| Formula | Symmetry | Case | Theory | Volume per atom [Å^3/atom] | experiment |
|---|---|---|---|---|---|
| CdZnTe2 | R3m | -4.5% biaxial strain in the (0001) plane | PBEsol | 29.0 | - |
| hexagonal Ni2In | - | - | PBEsol | 13.5 | volume 12.97 Å³/atom (diffraction) |